Calculated properties

Ni2Si (dinickel silicide) [Pnma, orthorhombic] | hybrid DFT (HSE06) | V/N 11 Å³ per atom [expt.: volume = 10.87 Å³/atom (diffraction)]
wurtzite gallium nitride [P63mc, hexagonal], at the r²SCAN equilibrium geometry | an optimally tuned hybrid with spin-orbit coupling | calculated Eg^dir 3.48 eV [expt.: band gap = 3.3 eV (wurtzite)]